Calculated properties

When YMg2Si2 [I4/mmm, no. 139] is calculated with DFT-r2SCAN, the lattice constant a is 4.180 Å, the lattice constant c is 11.51 Å, the density is 3.197 g/cm³ and the mean distance to the nearest neighbour is 2.652 Å.
We ran DFT-HSE06 on InGa2N3 [Imm2] (+2% biaxial strain in the (100) plane) and found that its calculated band gap is 1.60 eV.
We ran MACE-MPA-0 (machine-learned potential) on Si3Ge3N8 [R-3m, no. 166] and found that its formation energy is -0.53 eV per atom.
When Ta3LiO8 [C2/c, no. 15] is calculated with DFT-r2SCAN, the mean distance from Ta to its 6 nearest neighbours is 2.001 Å.
When Mo2W2S7Se [P3m1, no. 156] (under biaxial strain of +0.75% in the (0001) plane) is calculated with HSE06+D3(BJ), the volume is 17.2 Å³ per atom.
We ran SOGGA on MoTaGe2Si2 [C2/m, no. 12] and found that its density of states within about 0.2 eV of the Fermi level is 0.275 states/eV per atom.
We ran DFT-PBEsol on AlAuBaGe2 [I4mm, no. 107] and found that its resistivity at 300 K is 14.6 μΩ cm.
We ran r²SCAN+D3(BJ) on NbZr2N3 [Immm, no. 71] and found that its calculated band gap is 0.00 eV.
We ran rev-vdW-DF2 on BiY2O2 [I4/mmm, no. 139] (under biaxial strain of +2.4% in the (100) plane) (remark: doubtful) and found that its energy relative to the unstrained cell is 6.983 meV/atom.
We ran DFT (LDA) on CaNi4O8 [R-3m] (-1.5% uniaxial strain along [0001]) and found that its density of states within about 0.4 eV of the Fermi level is 0.544 states/eV per atom, its spin polarisation near the Fermi level is 25.69 % and its largest spin moment on one atom is 1.240 μB.
When AlCuNiTi [F-43m, no. 216] (at 12 GPa) is calculated with PET-OMAD-S (machine-learned potential), the volume is 11.9 Å³ per atom.
When PdRuF6 [R-3] is calculated with DFT-PBEsol, the volume is 12.8 Å³ per atom.
When Ag2CdGeS2Te2 [C2] is calculated with DFT (LDA) (remark: doubtful: the gap is so narrow that the bands may be inverted), the hole mass (harmonic mean over directions) is 0.781 m_e.
When Sn2GeSi [R3m, no. 160] is calculated with PET-OMAD-S (machine-learned potential), the lowest optical phonon at the zone centre (negative if imaginary) is 29.50 cm⁻¹.
When Y2HfIn3 [P4/mmm] is calculated with DFT-HSE06, the volume is 24.4 Å³ per atom.
We ran SCAN on SrO2 (strontium peroxide) [C2/c, no. 15] and found that its volume is 15.0 Å³ per atom. Experimentally, SrO2 (I4/mmm) has a volume of 13.76 Å³/atom (diffraction).
We ran DFT-PBEsol on Cu2LiGe [Fm-3m, no. 225] and found that its density of states within about 0.2 eV of the Fermi level is 0.230 states/eV per atom, its mean Fermi velocity is 10.85 10⁵ m/s, its Drude plasma energy (mean over directions) is 7.647 eV and its resistivity times mean free path, ρλ (mean over directions) is 9.281 10⁻¹⁶ Ω m².
We ran DFT-r2SCAN on Zn5S4Se [R3m, no. 160] and found that its calculated smallest direct gap is 2.150 eV.
We ran DFT-r2SCAN on NbW2Mo [F-43m] and found that its resistivity at 300 K is 5.1 μΩ cm.
When CuSrO6I [P312, no. 149] (uniaxial strain ∥ [1-100]: +1.5%) is calculated with DFT-PBEsol (remark: doubtful: two programs disagree under PBEsol), the net magnetic moment is 0.22 μB per atom.
We ran DFT-HSE06 on AlIrRuTi [F-43m, no. 216] and found that its volume is 13.8 Å³ per atom.
We ran DFT-PBEsol on GaCuLi2F6 [C2/m, no. 12] (remark: doubtful: two programs disagree under PBEsol) and found that its lowest optical phonon at the zone centre (negative if imaginary) is 26.30 cm⁻¹.
We ran PET-OMat-S (machine-learned potential) on Ga4PAs3 [P3m1, no. 156] and found that its volume is 23.0 Å³ per atom.
We ran DD-RSH-CAM on Cs2SbOF5 [I4mm] and found that its calculated smallest direct gap is 8.852 eV.
We ran optB88-vdW on Ca2BiSb2 [Immm] (remark: without LO-TO splitting) and found that its highest zone-center phonon frequency is 174 cm⁻¹.
We ran DFT-PBEsol on AlBN2 [P-4m2, no. 115] and found that its volume is 8.1 Å³ per atom.
We ran r²SCAN+SOC on WBaAs3 [C2/m, no. 12] (at 3 GPa) and found that its density of states within about 0.2 eV of the Fermi level is 0.331 states/eV per atom.
We ran DFT-HSE06 on Nb2V [I4/mmm, no. 139] (remark: without LO-TO splitting) and found that its highest zone-center phonon frequency is 204 cm⁻¹.
When AlZn3La [I4mm, no. 107] is calculated with rMS-RPBEl, the formation energy is -0.38 eV per atom.
When GeBi4Te7 [P-3m1] (-3% biaxial strain in the (0001) plane, other dimensions held) is calculated with r²SCAN+rVV10, the mean distance to the nearest neighbour is 3.018 Å, the shortest distance from Te to its first shell of neighbours is 2.947 Å and the longest distance from Te to its first shell of neighbours is 3.223 Å.
When WRuCoNi [Pmmm] (+1% biaxial strain in the (001) plane) is calculated with OFR2, the net magnetic moment is 0.21 μB per atom.
When In2Y2Se [C2/m, no. 12] is calculated with PET-OMAD-S (machine-learned potential), the highest zone-centre vibration of the computed cell is 211.7 cm⁻¹.